Ga₄Al₃PAs₆ (R3m, rhombohedral) (-1.5% uniaxial strain along [0001]) was studied in DFT-PBEsol (remark: without LO-TO splitting), where its highest phonon wavenumber at q = 0 (without LO–TO splitting) equals 406 cm-1.
YScIn₂N₄ (R-3m, rhombohedral) was studied in DFT-PBEsol, where its m_h* (harmonic average over directions) equals 0.609 m_0, its shear modulus (VRH average) equals 95.71 GPa, its modulus of elasticity (Hill average) equals 244.6 GPa, its second-order elastic constant C11 equals 351.1 GPa and its second-order elastic constant C12 equals 114.0 GPa.
Cu₂ZnSnS₄ (P-42m, tetragonal) (-3.6% biaxial strain in the (001) plane, other dimensions held) was studied in DFT (r2SCAN) (remark: without LO-TO splitting), where its highest phonon wavenumber at q = 0 (without LO–TO splitting) equals 366 cm-1. In experiments on unstrained Cu2ZnSnS4 (I-4), the highest zone-centre phonon is 352 cm⁻¹ (single crystal, polarised Raman scattering).
NiAs-type IrSn (+0.5% biaxial strain in the (11-20) plane) was studied in DFT (r2SCAN), where its lowest zone-center optical phonon frequency (negative if imaginary) equals 101.0 cm-1.
SnGeSSe (R3m) was studied in DFT-PBEsol (remark: doubtful: it relaxed to a cell whose proportions differ from the given one's by over 8%), where its shear modulus (VRH average) equals 30.54 GPa, its modulus of elasticity (Hill average) equals 75.99 GPa, its second-order elastic constant C11 equals 104.6 GPa, its second-order elastic constant C12 equals 25.52 GPa, its second-order elastic constant C13 equals 34.42 GPa and its second-order elastic constant C33 equals 59.54 GPa.
Within PET-OMAD-S (machine-learned potential), ZnHgTe₂ (P3m1, trigonal) is found to have a ΔE_f of -0.25 eV/atom.
Within DFT (LDA), Cu₂HgPbSe₂Te₂ (Fmm2, orthorhombic) is found to have a N(E) within ~0.2 eV of E_F of 0.245 states/eV per atom.
Within DFT (LDA), PdNiCuSi (I-4m2, tetragonal) (on the lattice of PdNiCuGa) is found to have a calculated energy gap of 0.00 eV.
Within r2SCAN+D3(BJ)-ATM, Ba3GeO5 (P-43m) (remark: doubtful) is found to have a m_h* (harmonic average over directions) of 1.070 m_0.
Within rev-vdW-DF2, Ti₅WZn₂ (I4/mmm, tetragonal) is found to have a volume of 15.8 Å^3/atom.
Within DFT (LDA), CaAlF₆ (Fm-3m, cubic) is found to have a volume of 15.6 Å^3/atom.
Within PBEsol+DMFT, Mo₂C (P-31m, trigonal) is found to have a maximum long-time d-shell magnetic moment in the paramagnetic phase of 0.109 μ_B, a largest instantaneous d-shell magnetic moment of 1.743 μ_B and a quasiparticle mass renormalisation of 1.105.
Within DFT-PBEsol, ZrIr2Cu (P4/mmm) is found to have a volume of 14.8 Å^3/atom.
NiGaF₆ (R-3, rhombohedral) was studied in DFT (r2SCAN), where its volume equals 11.4 Å^3/atom.
Within DFT (r2SCAN), InAlP₂ (P3m1, trigonal) (at 1 GPa) is found to have a (V − V_0)/V_0 of -1.230 %.
BSe (R-3m) (+2% biaxial strain in the (0001) plane) was studied in r2SCAN+D3(BJ) (remark: doubtful: two programs disagree under rev-vdW-DF2), where its volume equals 16.7 Å^3/atom.
GeSi₆C (R3m, rhombohedral) (at 10 GPa) was studied in hybrid DFT (HSE06), where its volume equals 16.6 Å^3/atom.
Within AM05, CuAl (P4mm) is found to have a N(E) within ~0.2 eV of E_F of 0.307 states/eV per atom.
V₂Ag₃ (I4/mmm, tetragonal) was studied in DFT-PBEsol, where its second-order elastic constant C33 equals 193.5 GPa, its second-order elastic constant C44 equals 74.93 GPa, its Poisson's ratio (Hill) equals 0.368, its aggregate compressional wave velocity V_P equals 4.791 km s⁻¹, its isotropic aggregate V_S equals 2.189 km s⁻¹ and its Debye temperature from elastic wave velocities equals 296.9 K.
Within Stillinger-Weber (force field), Cd3ZnSe3Te (Cm) (+0.75% uniaxial strain along [100]) is found to have a strain energy per atom of 0.363 meV atom⁻¹ and a longitudinal stress in uniaxial tension (+) or compression (−) of 0.566 GPa.
Within MACE-MPA-0 (machine-learned potential), Hf₂Pt₃Al (R-3m, rhombohedral) is found to have a second-order elastic constant C44 of 53.21 GPa, a Poisson's ratio (Hill) of 0.309, an aggregate compressional wave velocity V_P of 4.302 km s⁻¹, an isotropic aggregate V_S of 2.261 km s⁻¹ and a Debye temperature from elastic wave velocities of 292.7 K.
LiCaAs (P4/nmm, tetragonal) was studied in mBEEF, where its electron effective mass equals 0.25 m_0.
Mg2CdZnTe4 (I-42m) was studied in DFT-PBEsol, where its Debye temperature from elastic wave velocities equals 182.7 K.
CdGa₄Bi₄Te (R3m, rhombohedral) (+1.5% biaxial strain in the (11-20) plane) was studied in hybrid DFT (HSE06), where its volume equals 33.4 Å^3/atom.